{"formula": "CoPdAgIn", "sg": "F-43m, cubic", "case": "under 4 GPa", "xc": "DFT (PBEsol)", "remark": "without LO-TO splitting", "top zone-centre optical mode [cm^-1]": 191}
{"formula": "SrCaHfAlO6", "sg": "F-43m, cubic", "xc": "DFT (PBE)", "ΔE_f [eV per atom]": -3.0}
{"formula": "LaLuTi2O6", "sg": "P4/mmm", "xc": "RPBE", "remark": "doubtful: it includes the strain energy of another functional's geometry", "ΔE_f [eV per atom]": -2.8}
{"formula": "BTO", "sg": "Amm2, orthorhombic", "case": "(001) plane strained biaxially by -0.8%", "xc": "rigid-ion Morse (force field)", "remark": "doubtful", "atomic volume [Å^3/atom]": 13, "measured": "unstrained BaTiO3 (Amm2): volume = 12.87 Å³/atom (diffraction)"}
{"formula": "Sr2ZrTiO6", "sg": "P4/mmm, tetragonal", "xc": "DFT (PBE)", "remark": "doubtful", "harmonic average of the effective mass of holes over crystal directions [m₀]": 1.308}
{"formula": "Au6In4SnBi", "sg": "C2/m, monoclinic", "case": "(010) plane strained biaxially by -2.4%", "xc": "DFT (PBE)", "a [Å]": 14.36, "lattice parameter b [Å]": 5.181, "unit cell dimension c [Å]": 9.306, "volumetric mass density [g/cm3]": 11.83, "nearest-neighbor distance averaged over all atoms [Å]": 2.835, "min. Au–1NN distance [Å]": 2.801}
{"formula": "2H-Si0.5Ge0.5", "xc": "DFT-LDA", "bulk modulus B [GPa]": 86}
{"formula": "Ga4TeSe2S", "sg": "P3m1, trigonal", "case": "(0001) plane strained biaxially by -1.5%", "xc": "PBE+D3(BJ)", "atomic volume [Å^3/atom]": 25}
{"formula": "ordered Sc0.5Al0.5N", "sg": "Pna21, orthorhombic", "xc": "r2SCAN meta-GGA", "remark": "without LO-TO splitting", "top zone-centre optical mode [cm^-1]": 745}
{"formula": "wurtzite copper(I) bromide", "xc": "DFT (PBE)", "atomic volume [Å^3/atom]": 23, "measured": "volume = 23.77 Å³/atom (diffraction)"}
{"formula": "In3GaSb2P2", "sg": "Cmm2, orthorhombic", "case": "under 4 GPa", "xc": "PET-OMAD-S (machine-learned potential)", "atomic volume [Å^3/atom]": 26}
{"formula": "AlB2-type niobium diboride", "sg": "P6/mmm, hexagonal", "case": "(0001) plane strained biaxially by -1.2%", "xc": "PET-OMAD-S (machine-learned potential)", "E_strained − E_unstrained [meV per atom]": 3.373, "mean biaxial stress (tension positive) [GPa]": -4.830}
{"formula": "scandium nitride", "sg": "F-43m, cubic", "case": "fixed GaN cell", "xc": "DFT (PBE)", "remark": "doubtful", "second-order elastic constant C11 [GPa]": 281.6}
{"formula": "Si4CGe3", "sg": "Amm2, orthorhombic", "xc": "PBE+D3(BJ)", "N(E) within ~0.2 eV of E_F [states/eV per atom]": 0.122}
{"formula": "Li2ZrTeO6", "sg": "R3, rhombohedral", "case": "(0001) plane strained biaxially by -0.8%", "xc": "LDA+SOC", "electron band mass [m₀]": 0.84}
{"formula": "Ba2PCl", "sg": "R-3m, rhombohedral", "case": "under uniaxial strain of +1.6% in the [11-20] direction", "xc": "r2SCAN meta-GGA", "theoretical minimum direct band gap [eV]": 1.427}
{"formula": "MgCuZn4O6", "sg": "P3m1, trigonal", "case": "(0001) plane strained biaxially by +1.5%", "xc": "MACE-MPA-0 (machine-learned potential)", "E_strained − E_unstrained [meV per atom]": 3.364, "mean biaxial stress (tension positive) [GPa]": 2.863}
{"formula": "Co2ReGa", "sg": "Fm-3m, cubic", "xc": "MACE-MPA-0 (machine-learned potential)", "second-order elastic constant C11 [GPa]": 218.2, "second-order elastic constant C12 [GPa]": 250.4, "second-order elastic constant C44 [GPa]": 108.7}
{"formula": "scandium aluminate", "sg": "Cc, monoclinic", "xc": "DFT (PBE)", "electron band mass [m₀]": 0.62}
{"formula": "AsNbS4", "sg": "Cm, monoclinic", "xc": "PBE+D3(BJ)", "N(E) within ~0.2 eV of E_F [states/eV per atom]": 0.159}
{"formula": "GaAl2As3", "sg": "I-4m2, tetragonal", "xc": "DFT (PBEsol)", "atomic volume [Å^3/atom]": 23}
{"formula": "alpha-quartz silica", "sg": "P3221, trigonal", "case": "(0001) plane strained biaxially by -1%", "xc": "DFT (PBE)", "lattice strain Δd/d_0 of the (0001) planes [%]": 0.177}
{"formula": "Nb4TaVC2N4", "sg": "Cm, monoclinic", "case": "under uniaxial strain of +2% in the [100] direction", "xc": "r2SCAN+rVV10", "N(E) within ~0.4 eV of E_F [states/eV per atom]": 0.479}
{"formula": "YSc2In2N5", "sg": "R3m, rhombohedral", "case": "under uniaxial strain of -0.75% in the [11-20] direction", "xc": "DFT (PBE)", "remark": "doubtful", "electron band mass [m₀]": 0.55}